At the PET-OMat-S (machine-learned potential) level, TiNbSi4 [Amm2] (+1.5% uniaxial strain along [001]) shows a volume of 15 Å³/atom.

According to DFT (LDA), Zr₃NbSi₄ [Pmmm] (remark: doubtful: it includes the strain energy of another functional's geometry) has a formation energy of -0.5 eV/atom.

According to DFT-PBE, NaK₂Cl₃ [I4/mmm] (-1% biaxial strain in the (001) plane) has a volume of 29 Å³/atom.

According to TPSS, CuCo [Cmmm] has a volume of 11 Å³/atom.

According to rigid-ion Morse (force field), Ruddlesden-Popper strontium orthostannate [I4/mmm] (-2.4% biaxial strain in the (100) plane) has a volume of 15 Å³/atom.

According to DFT-PBEsol, CuPt-type GaAs₀.₅Sb₀.₅ (-1.5% biaxial strain in the (0001) plane) has a density of states within about 0.2 eV of the Fermi level of 0.025 states/eV per atom, an energy relative to the unstrained cell of 5.116 meV/atom and a mean in-plane stress, positive in tension of -2.083 GPa.

According to DFT (r2SCAN), AlMoTi₂C₂ [P6₃mc] (-3% biaxial strain in the (11-20) plane, other dimensions held) has a density of states within about 0.4 eV of the Fermi level of 0.317 states/eV per atom, an energy relative to the unstrained cell of 36.14 meV/atom and a mean in-plane stress, positive in tension of -16.57 GPa.

At the revPBE level, SnIn₃ [Cmmm] (+1.5% biaxial strain in the (010) plane) (remark: doubtful) shows a mean Fermi velocity of 9.535 10⁵ m/s.

According to LAK, Ta12Pt2AgAl [P2/m] has a density of states within about 0.4 eV of the Fermi level of 0.832 states/eV per atom.

According to rev-vdW-DF2, strontium aluminum tantalate (Sr₂AlTaO₆) [P4/mmm] has a mean electron effective mass of 0.43 m_e.

When AlGa2N3 (alloy, P63mc) is measured, the band gap is 4.09 eV (film, photoluminescence peak). According to GW (G₀W₀@PBE), AlGa₂N₃ [R3] has a calculated band gap of 4.0 eV.

In experiments on AlPO4 (I-4), a = 4.85, c = 6.6 Å (diffraction). In experiments on AlPO4 (berlinite, P3121), the density is 2.56 g/cm³. According to DFT (r2SCAN), aluminum phosphate (AlPO₄) [I-4] has a lattice constant a of 4.997 Å, a lattice constant c of 7.385 Å, a density of 2.196 g/cm³, a mean distance to the nearest neighbour of 1.562 Å, a shortest distance from O to its first shell of neighbours of 1.527 Å and a longest distance from O to its first shell of neighbours of 1.527 Å.